Computed values

compound, symmetry, system, functional, remark, result, experiment
BaPd6O8, Fm-3m, -, r2SCAN, the magnetic order is undecided, magnetic moment 0.11 μB/atom, -
BaCaGeO4, Pnma, -, HSE06, -, theoretical least direct gap 5.54 eV; theoretical band gap with spin-orbit coupling 5.53 eV, -
TlBi6NiGe4Te18, P-3m1, NM calculation, r2SCAN+rVV10, -, volume 35.4 Å³/atom, -
RaThSbS, P4/nmm, -, r2SCAN+rVV10, -, formation energy -1.64 eV/atom, -
LuScO3, P6_3cm, -, HSE06, -, theoretical least direct gap 4.72 eV, -
SmYO2Br2, Pmma, -, r2SCAN, -, bulk modulus 31 GPa, -
KNbO3, Pm-3m, -, r2SCAN, -, volume 12.8 Å³/atom, KNbO3 (P4mm): volume 12.98 Å³/atom (diffraction)
TaNbS6, P-1, -, r2SCAN+rVV10, -, density 5.06 g/cm³; energy above competing phases 45 meV/atom; cohesive energy 5.12 eV/atom, -
V6O7, R-3, -, r2SCAN, -, mean surface energy of the equilibrium shape 1.45 J/m²; share of the equilibrium shape on its main form of face 73 %; flatness of the equilibrium shape 1; elongation of the equilibrium shape 1.09; sphericity of the equilibrium shape 0.87; formation energy of a 5 nm particle -2.299 eV per atom, -
(401) Cu2O surface, C2/m, -, r2SCAN+U+rVV10, may be polar, surface energy 1.20 J/m2, -
Ca4AlSi3, P-1, -, r2SCAN, -, density 2.27 g/cm³; energy above competing phases 7 meV/atom; cohesive energy 3.79 eV/atom; states at Fermi level 0.20 per eV per atom, -
La2MgPdO6, P2_1/c, -, r2SCAN, -, volume 12.3 Å³/atom, -